DFT results

r²SCAN gives AgAuK<sub>2</sub>S<sub>2</sub> (Pmma) an atomic volume of 27.1 Å3/atom.
GGA-PBE predicts that GdAl2 (P6/mmm) has an atomic volume of 21.5 Å3/atom.
r2SCAN+rVV10 gives AgTbTe<sub>2</sub> (P-42<sub>1</sub>m) an atomic volume of 29.4 Å3/atom.
GGA-PBE predicts that GaLiO<sub>6</sub>Si<sub>2</sub> clinopyroxene (C2/c) has an atomic volume of 10.6 Å3/atom. In the lab, it shows a volume of 10.21 Å³/atom (diffraction).